Calculated properties

Crystal & Symmetry & Functional & Remark & Result & lab value \\
\hline
gamma-Si3N4 & Fd-3m & PBEsol & without LO-TO splitting & highest optical phonon frequency at Γ 953 cm⁻¹ & Si3N4 (P63/m): highest zone-centre phonon = 1047 cm⁻¹ (Raman) \\
W$_{3}$MoSe$_{5}$Te$_{3}$ & Pm, No. 6 & MACE-MPA-0+D3(BJ) (machine-learned potential) & - & lowest zone-center optical phonon frequency (negative if imaginary) 22.08 cm⁻¹ & - \\